First-principles data

| Crystal | Symmetry | System | Functional | Remark | Result | lab value |
|---|---|---|---|---|---|---|
| Ta2In3 | No. 83 | - | PBEsol | - | D(E) averaged from about 0.2 eV below to about 0.2 eV above E_F 0.574 states/eV per atom; isotropic shear modulus μ (Hill approximation) 45.94 GPa; VRH-averaged elastic modulus E 123.0 GPa; elastic stiffness constant C11 190.6 GPa; elastic stiffness constant C12 99.07 GPa; elastic stiffness constant C13 98.00 GPa | - |
| B2 TaRu | Pm-3m | at 4.5 GPa | PET-OMAD-S (machine-learned potential) | - | V/N 15.2 Å^3/atom | TaRu (Pm-3m) at ambient pressure: volume 16.19 Å³/atom (diffraction) |
| CrSn2 | No. 180 | under biaxial strain of -1.5% in the (0001) plane | PBEsol | - | D(E) averaged from about 0.2 eV below to about 0.2 eV above E_F 0.756 states/eV per atom; electron spin polarization in an energy window around E_F 21.44 %; maximum spin magnetic moment on a single atom 2.415 μ_B; energy relative to the unstrained structure 5.417 meV/atom; average in-plane stress (σ_xx + σ_yy)/2 (tensile > 0) -2.622 GPa | - |
| Sc2Ti2ReAl3 | No. 119 | - | LDA | doubtful: it includes the strain energy of another functional's geometry | formation energy from the elements -0.40 eV/atom | - |
| C3H5N9 | No. 2 | under biaxial strain of +1% in the (001) plane | HSE06+D3 | - | theoretical bandgap energy 4.65 eV | - |
| C5H12N2S | No. 14 | at 2 gigapascals | MS0 | - | reciprocal of the direction-averaged inverse hole effective mass 3.242 mₑ | - |
| Cu2HgHfS3Se | Cm | - | r2SCAN0 | - | theoretical direct gap E_g,dir 2.540 eV | - |
| Mn2Co2Al7 | No. 12 | under biaxial strain of -1% in the (001) plane | PBEsol+DMFT | - | largest paramagnetic-state d-shell local moment at long times 1.523 μ_B; largest instantaneous d-electron local moment 2.362 μ_B; QP mass enhancement 2.710 | - |
| HgZnSeTe | No. 31 | -1% axial strain in the [100] direction | HSE06 | doubtful | theoretical bandgap energy 0.45 eV | - |
| Ta4ReTe10 | No. 8 | (001)-plane biaxial strain: +2%, cell clamped out of plane | r2SCAN+rVV10 | - | D(E) averaged from about 0.4 eV below to about 0.4 eV above E_F 0.477 states/eV per atom; energy relative to the unstrained structure 7.182 meV/atom; average in-plane stress (σ_xx + σ_yy)/2 (tensile > 0) 2.072 GPa | - |
| Ba2PdNiSb2 | No. 187 | under biaxial strain of +1.2% in the (0001) plane | v2-sregTM | - | D(E) averaged from about 0.2 eV below to about 0.2 eV above E_F 0.778 states/eV per atom; electron spin polarization in an energy window around E_F -29.93 %; maximum spin magnetic moment on a single atom 0.311 μ_B | - |
| MnRu3Ge4 | No. 146 | - | BEEF-vdW | - | net magnetic moment μ 0.34 μB per atom | - |